Computed values

Q: What does rVV10 give for C9H11NO3 (P1) (at 2 GPa)?
A: The lattice parameter along the a axis is 4.613 angstrom, the length of lattice vector b is 6.338 angstrom, the unit-cell parameter c is 6.906 angstrom, the density is 1.538 g/cc, the mean distance to the closest neighbouring atom is 1.134 angstrom and the shortest center-to-vertex distance in the N coordination polyhedron is 1.030 angstrom.
As measured, C9H11NO3 (P1) has a = 4.801, b = 6.552, c = 7.505 Å (single crystal, 173 K, single-crystal X-ray diffraction, on the paper's own axes).

Task: estimate the HSE06 hybrid DFT result for Sr2BaS3 (Immm).
Answer: lattice parameter along the a axis 4.348 angstrom, length of lattice vector b 6.183 angstrom, unit-cell parameter c 13.09 angstrom, density 3.858 g/cc and mean distance to the closest neighbouring atom 3.031 angstrom

Task: estimate the r2SCAN meta-GGA result for Pb4Sn3Te7 (R3m) (-2.4% biaxial strain in the (0001) plane).
Answer: lattice parameter along the a axis 4.456 angstrom, unit-cell parameter c 80.42 angstrom, density 7.485 g/cc, mean distance to the closest neighbouring atom 3.194 angstrom, shortest center-to-vertex distance in the Pb coordination polyhedron 3.229 angstrom and first-shell Pb bond distance (max.) 3.247 angstrom

Q: What does r2SCAN meta-GGA give for Ru2MoNb3 (P4/mmm) (under uniaxial strain of -1.5% in the [001] direction)?
A: The lattice parameter along the a axis is 3.202 angstrom, the unit-cell parameter c is 9.363 angstrom, the density is 9.976 g/cc, the mean distance to the closest neighbouring atom is 2.727 angstrom, the shortest center-to-vertex distance in the Mo coordination polyhedron is 2.734 angstrom and the first-shell Mo bond distance (max.) is 2.734 angstrom.

Task: estimate the DFT (PBEsol) result for Ag2CrGaO4 (C2/m).
Answer: lattice parameter along the a axis 5.102 angstrom, length of lattice vector b 2.980 angstrom, unit-cell parameter c 12.37 angstrom, density 7.089 g/cc, mean distance to the closest neighbouring atom 2.006 angstrom and β angle of the conventional unit cell 90.42 degrees

Q: What does r2SCAN+rVV10 give for GaTa2Cl6 (C2/m) (biaxially strained by -0.5% in the (001) plane)?
A: The lattice parameter along the a axis is 12.70 angstrom, the length of lattice vector b is 3.304 angstrom, the unit-cell parameter c is 10.58 angstrom, the density is 5.187 g/cc, the mean distance to the closest neighbouring atom is 2.553 angstrom and the shortest center-to-vertex distance in the Cl coordination polyhedron is 2.487 angstrom.

Q: What does r2SCAN meta-GGA give for In2Ag2Au7 (C2/m) (under uniaxial strain of -0.5% in the [001] direction)?
A: The lattice parameter along the a axis is 9.268 angstrom, the length of lattice vector b is 9.817 angstrom, the unit-cell parameter c is 5.317 angstrom, the density is 14.27 g/cc, the mean distance to the closest neighbouring atom is 2.774 angstrom and the shortest center-to-vertex distance in the Au coordination polyhedron is 2.734 angstrom.

Q: What does r2SCAN+D3(BJ) give for AgSb2Br12 (P-1) (biaxially strained by -1.2% in the (001) plane)?
A: The lattice parameter along the a axis is 6.678 angstrom, the length of lattice vector b is 6.956 angstrom, the unit-cell parameter c is 11.35 angstrom, the density is 4.786 g/cc, the mean distance to the closest neighbouring atom is 2.566 angstrom and the shortest center-to-vertex distance in the Br coordination polyhedron is 2.507 angstrom.

Q: What does HSE06 hybrid DFT give for BeZn3Se4 (P-43m)?
A: The lattice parameter along the a axis is 5.562 angstrom, the density is 5.029 g/cc, the mean distance to the closest neighbouring atom is 2.340 angstrom, the shortest center-to-vertex distance in the Se coordination polyhedron is 2.269 angstrom and the first-shell Se bond distance (max.) is 2.458 angstrom.

Q: What does HSE06+D3 give for F (Fmmm)?
A: The lattice parameter along the a axis is 3.283 angstrom, the length of lattice vector b is 5.299 angstrom, the unit-cell parameter c is 7.334 angstrom, the density is 1.978 g/cc, the mean distance to the closest neighbouring atom is 1.389 angstrom and the shortest center-to-vertex distance in the F coordination polyhedron is 1.389 angstrom.
In the lab, F2 (solid) shows a density of 1.9 g/cm³.

Task: estimate the r2SCAN meta-GGA result for Ti2CN (C2/m) (+3% uniaxial strain along [100]).
Answer: lattice parameter along the a axis 10.35 angstrom, length of lattice vector b 3.011 angstrom, unit-cell parameter c 5.227 angstrom, density 5.049 g/cc, mean distance to the closest neighbouring atom 2.142 angstrom and shortest center-to-vertex distance in the C coordination polyhedron 2.142 angstrom

Task: estimate the r2SCAN meta-GGA result for Ti2AlC MAX phase (P63/mmc) (-2% uniaxial strain along [0001]).
Answer: lattice parameter along the a axis 3.065 angstrom, unit-cell parameter c 13.44 angstrom, density 4.091 g/cc, mean distance to the closest neighbouring atom 2.287 angstrom, shortest center-to-vertex distance in the Al coordination polyhedron 2.845 angstrom and first-shell Al bond distance (max.) 3.065 angstrom
In experiments on unstrained Ti2AlC (211 MAX phase, P63/mmc), the density is 4.1 g/cm³. In experiments on unstrained Ti2AlC (P63/mmc), a = 3.04, c = 13.6 Å (powder, XRD).

Task: estimate the r2SCAN meta-GGA result for an atomically thin sheet of SnSSe.
Answer: lattice parameter along the a axis 3.754 angstrom, mean distance to the closest neighbouring atom 2.632 angstrom and separation of the outermost nuclei along the surface normal 3.036 angstrom

Q: What does r2SCAN meta-GGA give for TiV2CrC4 (R3m) (+0.75% biaxial strain in the (0001) plane)?
A: The lattice parameter along the a axis is 2.967 angstrom, the unit-cell parameter c is 28.79 angstrom, the density is 5.669 g/cc, the mean distance to the closest neighbouring atom is 2.079 angstrom, the shortest center-to-vertex distance in the Ti coordination polyhedron is 2.132 angstrom and the first-shell Ti bond distance (max.) is 2.139 angstrom.

Task: estimate the DFT (PBEsol) result for BiInS2 (C2/m).
Answer: lattice parameter along the a axis 16.93 angstrom, length of lattice vector b 3.727 angstrom, unit-cell parameter c 6.447 angstrom, density 6.383 g/cc, mean distance to the closest neighbouring atom 2.624 angstrom and β angle of the conventional unit cell 97.18 degrees

Task: estimate the r2SCAN meta-GGA result for Hg7Se6Te (R3m) (under 0.5 GPa).
Answer: lattice parameter along the a axis 4.404 angstrom, unit-cell parameter c 75.52 angstrom, density 7.877 g/cc, mean distance to the closest neighbouring atom 2.680 angstrom, shortest center-to-vertex distance in the Se coordination polyhedron 2.646 angstrom and first-shell Se bond distance (max.) 2.689 angstrom